First-principles data

We ran PBEsol on RhPt$_{3}$ (Pmmn, #59) and found that its near-Fermi-level density of states (DOS, window half-width ≈ 0.2 eV) is 1.994 states/eV per atom, its G$_{Hill}$ is 80.00 GPa, its polycrystalline Young's modulus (Hill) is 219.5 GPa, its ν (Hill average) is 0.372, its polycrystalline P-wave velocity is 4.496 km/s and its isotropic aggregate V$_{S}$ is 2.032 km/s. Experiment gives RhPt3 (alloy, Fm-3m) a Young's modulus of 201.3 GPa (compiled from Darling). We ran r²SCAN+rVV10 on CoNiAl$_{2}$ (P4/mmm, #123) and found that its near-Fermi-level density of states (DOS, window half-width ≈ 0.2 eV) is 0.537 states/eV per atom and its average Fermi velocity is 3.671 10⁵ m/s.